{"compound": "Na₂ReI₆", "system": "ultrathin sheet", "method": "GGA-PBE", "computed band gap Eg [eV]": 0.95}
{"compound": "TiCuAl", "space_group": "P3m1", "method": "PET-OMat-S (machine-learned potential)", "formation energy [eV atom⁻¹]": -0.09}
{"compound": "Co₂ZrSi₂(100) surface", "space_group": "I4/mmm", "system": "9.3 Å slab", "method": "GGA-PBEsol", "density of states within about 0.2 eV of the Fermi energy [states/eV per atom]": 0.920}
{"compound": "cubic SrF₂(110) surface", "space_group": "Fm3̄m", "system": "8.2 Å slab", "method": "GGA-PBEsol", "conduction band minimum below the vacuum level [eV]": 0.93}
{"compound": "NaTl-type LiCd(111) surface", "system": "3.9 Å slab", "method": "GGA-PBEsol", "computed band gap Eg [eV]": 0.00}
{"compound": "CoPtAl2", "space_group": "P4/mmm", "system": "(110) surface, 4.2 Å film", "method": "GGA-PBE", "mean nearest-neighbour (NN) spacing [Å]": 2.508, "slab thickness between the outermost nuclei [Å]": 2.236, "shortest nearest-neighbor distance [Å]": 2.473}
{"compound": "SnSi2Ge3", "space_group": "Imm2", "system": "(010) surface, 12.0 Å film, hydrogen-capped", "method": "HSE06@PBE", "computed Eg (direct) [eV]": 1.186}
{"compound": "HfSiS(100) surface", "space_group": "P4/nmm", "system": "8.8 Å slab", "method": "r²SCAN", "remark": "doubtful: it includes the strain energy of another functional's geometry", "E_surf [J m-2]": 1.75}
{"compound": "CsTlClI(110) surface", "space_group": "P4mm", "system": "6.8 Å slab", "method": "DFT-LDA", "computed Eg (direct) [eV]": 3.167}
{"compound": "Ru₂CoCu(110) surface", "space_group": "Pmmm", "system": "4.2 Å slab", "method": "GGA-PBEsol", "remark": "doubtful", "workfunction [eV]": 5.17}
{"compound": "PbF₂(001) surface", "space_group": "P4₁2₁2", "system": "10.0 Å slab", "method": "optB86b-vdW", "E_vac − E_VBM [eV]": 6.53}
{"compound": "InF₃", "space_group": "R3̄c", "system": "In-site Pb, substitution level 1/8", "method": "GGA-PBEsol", "net spin magnetic moment per cell [μ_B]": 1, "max. atomic spin moment ms [μ_B]": 0.172}
{"compound": "AgCoO₂", "space_group": "R3̄m", "system": "neutral Co-on-Ag antisite, cell size N_atoms = 28", "method": "HSE", "computed largest energy gap near the Fermi level [eV]": 1.875, "computed E_gap (HOMO-LUMO) [eV]": 1.875, "net spin magnetic moment per cell [μ_B]": 2, "max. atomic spin moment ms [μ_B]": 2.088}
{"compound": "MgZn5O6", "space_group": "Cm", "system": "neutral H interstitial, 24-atom cell, from the pure elements", "method": "SevenNet-0 (machine-learned potential)", "formation enthalpy [eV]": 1.35}
{"compound": "HfTiSi₄", "space_group": "Amm2", "system": "ε_biaxial = -2.4%, strain plane (010) in the ordered-cell basis", "method": "DFT-LDA", "density of states within about 0.4 eV of the Fermi energy [states/eV per atom]": 0.292}
{"compound": "In₂Si₂O₇", "space_group": "C2/m", "method": "DFT-LDA", "average volume per atom [Å^3/atom]": 11.6, "lab value": "volume 11.89 Å³/atom (300 K, diffraction)"}
{"compound": "TiSnO₄", "space_group": "I4̄m2", "system": "Sn-site In, substitution level 1/5", "method": "GGA-PBE", "net spin magnetic moment per cell [μ_B]": 1, "max. atomic spin moment ms [μ_B]": 0.116}
{"compound": "KRb₂Bi", "space_group": "F4̄3m", "method": "PBE+D3", "remark": "doubtful: the gap is so narrow that the bands may be inverted", "reciprocal of the direction-averaged inverse hole effective mass [m_0]": 0.811}
{"compound": "GeSiO₄", "space_group": "Cmmm", "system": "O-site N (next to 2 Ge and 1 Si), substitution level 1/16", "method": "GGA-PBE", "computed largest energy gap near the Fermi level [eV]": 1.857, "computed E_gap (HOMO-LUMO) [eV]": 0.574}
{"compound": "Mo3Ir", "space_group": "Pm-3n", "system": "Ni substituting for Ir, 1 in 8", "method": "GGA-PBEsol", "density of states within about 0.4 eV of the Fermi energy [states/eV per atom]": 1.060}
{"compound": "Ba2PdO3", "space_group": "Immm", "system": "(100) surface, 3.9 Å film", "method": "r²SCAN", "conduction band minimum below the vacuum level [eV]": 0.93}
{"compound": "La2MgZn", "space_group": "P4/mmm", "method": "PET-MAD-S 1.6 (machine-learned potential)", "ΘD (elastic) [K]": 178.4}
{"compound": "MgZnO₂(112̄0) surface", "space_group": "P3m1", "system": "4.9 Å slab", "method": "GGA-PBE", "computed band gap Eg [eV]": 2.23, "lab value": "MgZnO2 (alloy, P63mc): band gap 4.5 eV (film)"}
{"compound": "NiGaS₂Br₂", "space_group": "Pmm2", "system": "ultrathin sheet, 2-layer-thick film", "method": "DFT-LDA", "workfunction [eV]": 5.95}